DFT results

When InAlPSb in R3m is calculated with TM (remark: doubtful: it includes the strain energy of another functional's geometry), the E_form is -0.1 eV/atom.
When LaIn in Imma is calculated with PET-MAD-S 1.6 (machine-learned potential), the E_form is -0.6 eV/atom.
When tetragonal BaNiSn₃ in I4mm (-2% equibiaxial strain in (001)) is calculated with r²SCAN+SOC, the N(E) within ~0.2 eV of EF is 0.327 states/eV per atom, the ΔE vs. the undeformed cell is 8.038 meV per atom and the mean in-plane stress (negative in compression) is -2.614 GPa.
When rhombohedral In₄GaP₂Sb₃ in R3m (+2.4% equibiaxial strain in (0001)) is calculated with PBE0-1/3, the calculated energy band gap is 1.0 eV.
We ran r2SCAN on monoclinic Sc₂SiGe in Pm and found that its N(E) within ~0.4 eV of EF is 0.479 states/eV per atom, its highest Gamma-point phonon wavenumber of the calculated cell is 352.2 cm-1 and its excess enthalpy over a mechanical mixture of Cmcm ScSi and Cmcm ScGe is 8.205 meV per atom.
When rhombohedral Ga₃AlN₄ in R3m (+1.6% strain along [112̄0], no Poisson relaxation) is calculated with HSE06, the calculated lowest direct bandgap is 3.298 eV, the ΔE vs. the undeformed cell is 3.424 meV per atom and the σ (uniaxial, tension positive) is 6.085 GPa. Experiment gives Ga3AlN4 (alloy, P63mc) a band gap of 3.95 eV (film, 106 nm, 300 K, spectroscopic ellipsometry).
When monoclinic Cd₂PCl₂ in C2/m is calculated with HSE06, the calculated energy band gap is 2.8 eV.
When cubic dinickel orthosilicate in Fd3̄m (-0.8% equibiaxial strain in (110)) is calculated with r2SCAN (remark: without LO-TO splitting), the highest Γ-point phonon frequency is 842 cm-1. Measurements on unstrained Ni2SiO4 (Fd-3m) find a highest zone-centre phonon of 848 cm⁻¹ (Raman).